Calculations on a (11-20) film of ScAlN2 (about 9 Å thick ({110} on the underlying cubic axes)) with DFT-HSE06 yield a theoretical lowest direct band-gap energy E_dir of 2.507 eV.
Calculations on a (11-20)-oriented surface of InGa2SbAs2 [P3m1, trigonal] (4.3 Å thick film) with DFT-HSE06 yield a theoretical lowest direct band-gap energy E_dir of 2.172 eV.
Calculations on a sheet of HfZr2Se6 [R-3] (3 layers) with HSE06@PBE yield a theoretical lowest direct band-gap energy E_dir of 2.088 eV.
Calculations on a (11-20)-oriented surface of BeZnO2 [P3m1, trigonal] (7.4 Å thick film) with DFT (LDA) yield a theoretical lowest direct band-gap energy E_dir of 2.406 eV.
With HSE06@PBE, we obtain for a (110)-oriented surface of chalcopyrite MgSiAs2 [I-42d, tetragonal] (8.4 Å thick film) a theoretical lowest direct band-gap energy E_dir of 1.552 eV. In the lab, bulk MgSiAs2 (I-42d) shows an optical gap of 1.83 eV (at an unstated temperature).
With HSE06@PBE, we obtain for ordered ZnS0.5Te0.5 [P3m1, trigonal] a theoretical lowest direct band-gap energy E_dir of 1.122 eV.
Calculations on a (11-20)-oriented surface of BAlNP [R3m, rhombohedral] (6.3 Å thick film) with HSE06@PBE yield a theoretical lowest direct band-gap energy E_dir of 2.577 eV.
Calculations on ordered Mg0.5Cd0.25Zn0.25O [Cm, monoclinic] with DFT-r2SCAN yield a theoretical lowest direct band-gap energy E_dir of 1.626 eV.